According to r2SCAN+rVV10, SrCaLaBiO6 in Pc has a lattice thermal conductivity in its best direction at 300 K by the Boltzmann equation in r2SCAN of 2.83 W/(m K). According to DFT-r2SCAN, the (102) surface plane of AgMg2InTe4 in I-42m has a surface energy of 0.35 J/m². At the r2SCAN+D4 level, the (11-20) surface plane of gallium telluride (GaTe) in R3m shows a surface energy of 0.67 J/m². According to DFT-r2SCAN, YPd2Ga in Pnma has a shear modulus of 35 GPa and a Young's modulus of 95 GPa. According to DFT-r2SCAN, La4BiSe3 in R-3m has an energy of formation of -2.00 eV per atom. At the DFT-r2SCAN level, the (101) surface plane of TiRuSi in Ima2 shows a surface energy of 2.22 J/m². At the DFT-HSE06 level, magnesium thioaluminate (MgAl2S4) in R-3m shows a calculated least direct gap of 3.17 eV. Measurements on MgAl2S4 (Pnma) find a band gap of 4.33 eV (single crystal, 13 K, optical absorption). According to an independent-particle absorption spectrum (r2SCAN, shifted to HSE06's gap), magnesium cyanamide (MgCN2) in R-3m has a calculated height of the onset of absorption above the band gap of 1.18 eV, a birefringence at 589 nm of 0.754 and a refractive index at 589 nm of 1.91. According to DFT-r2SCAN, CaPtIn in Pnma has a volume of 22.4 Å³ per atom. Measurements on CaPtIn (Pnma) find a volume of 22.16 Å³/atom (diffraction). According to DFT-r2SCAN, ordered Ge0.125Si0.875 in P-43m has an energy of formation of 0.00 eV per atom. At the DFT-HSE06 level, lithium metaarsenate (LiAsO3) in C2/c shows a calculated least direct gap of 5.50 eV, a density of 3.44 g/cm³ and an energy above competing phases of 16 meV/atom. In the lab, LiAsO3 (C2/c) shows a density of 3.66 g/cm³ (single crystal, pycnometry). At the r2SCAN+rVV10 level, ordered Cd0.75Zn0.25Se in P-43m shows a lattice thermal conductivity in its best direction at 300 K by the Boltzmann equation in r2SCAN of 4.99 W/(m K).